Calculated properties

Crystal  Symmetry  Case  experimental value  Theory  Remark  Result
cubic perovskite strontium titanium trioxide  -  Bi_Ti, on 1 of 8 sublattice sites  undoped SrTiO3 (perovskite, Pm-3m): band gap 3.25 eV (indirect)  PBE  doubtful  computed width of the largest electronic gap close to E_F 0.487 eV
KAlGeO4  P63  -  -  MACE-MPA-0 (machine-learned potential)  -  C11 89.53 GPa; C12 28.19 GPa; C13 25.81 GPa; C33 159.8 GPa; C44 -391.7 GPa; maximum phonon frequency at Γ (simulation cell) 967.6 1/cm
B3 aluminum monophosphide  -  (110) facet, 17.4 Å thick film  -  PBEsol+D3  -  EA 4.5 eV
SrCa4S5  R-3m  (11-20) surface, 8.1 Å film  -  optB88-vdW  -  computed energy gap 2.3 eV
Sn2SiGe3  P3m1  -  -  PBEsol  -  density of electronic states g(E) within roughly 0.4 eV on either side of the Fermi level 0.092 states/eV per atom
MoSSe  P-6m2  -  MoSSe (P3m1): optical gap 1.68 eV (film, 1 layer, photoluminescence)  HSEsol  -  computed width of the largest electronic gap close to E_F 1.153 eV; computed highest occupied to lowest unoccupied eigenvalue gap 1.153 eV
corundum-type Ti2O3  R-3c  -  -  BLYP  doubtful  density of electronic states g(E) within roughly 0.4 eV on either side of the Fermi level 0.473 states/eV per atom
InGaSSe  R3m  2D slab, 1-layer  -  optB86b-vdW  -  ionization energy 6.0 eV
PAsO4  Pnma  V substituting for P, 1 in 8  -  PBEsol+U  -  computed width of the largest electronic gap close to E_F 3.335 eV; computed highest occupied to lowest unoccupied eigenvalue gap 3.335 eV
Hf3Zr3Al2N2  Amm2  -  -  PET-OMAD-S (machine-learned potential)  -  E_f -1.1 eV atom⁻¹
In3AlGa2Zn3O12  Cm  -  -  SevenNet-l3i5 (machine-learned potential)  -  isotropic shear modulus μ (Hill approximation) 56.26 GPa; E_VRH 150.8 GPa; maximum phonon frequency at Γ (simulation cell) 621.9 1/cm; E_mix (ref. InGaZnO4 and InAlZnO4, both R3m) -0.318 meV atom⁻¹
GePbCSn  R3m  -  -  PBEsol  -  average volume per atom 23 Å3/atom
NaAlSi  P4/nmm  (100) facet, 4.1 Å thick film  -  AM05  -  ionization energy 2.9 eV
InAlCTe  R3m  -  -  PET-MAD-S 1.6 (machine-learned potential)  -  E_f 0.1 eV atom⁻¹
wurtzite GaAs  P63mc  -  GaAs (phase not stated): band gap 1.42 eV (298 K, direct, intrinsic)  HSE06@PBE  -  computed energy gap 0.7 eV
SrPbTi2O6  I4mm  -  -  PBE  -  cell parameter a 5.533 Å; unit-cell edge length c 8.402 Å
Li6SbBi  R-3m  neutral Bi_Sb, -0.5% equibiaxial strain in (0001) ∥ cubic {111}, supercell size: 32 atoms, pure elemental reservoirs  -  r2SCAN  doubtful: it includes the strain energy of another functional's geometry  defect formation enthalpy ΔH_f 0.5 eV
Nb3CN2  Immm  (001) facet, 4.7 Å thick film  -  PBE  doubtful: it includes the strain energy of another functional's geometry  E_surf 1.9 J/m2
palladium diarsenide  C2/c  (001) facet, 10.6 Å thick film  -  PBE  doubtful: it includes the strain energy of another functional's geometry  E_surf 1.1 J/m2
LiAg3Br4  C2/m  -  -  PET-MAD-S 1.6 (machine-learned potential)  -  E_f -0.9 eV atom⁻¹
HgZnSSe  P3m1  (11-20) facet, 10.1 Å thick film  -  RPBE  -  EA 4.2 eV
Nb2CN  Pmmn  neutral C_N, 32-site supercell  -  PBEsol  -  density of electronic states g(E) within roughly 0.4 eV on either side of the Fermi level 0.391 states/eV per atom
zirconium(III) nitride  P63/mmc  (10-10) facet, 11.0 Å thick film  -  WC  doubtful: it includes the strain energy of another functional's geometry  E_surf 2.4 J/m2
Nb3AlC2  P63/mmc  neutral V_Nb (3-fold site), 48-atom supercell, referenced to the pure elements  -  r2SCAN  -  defect formation enthalpy ΔH_f 3.9 eV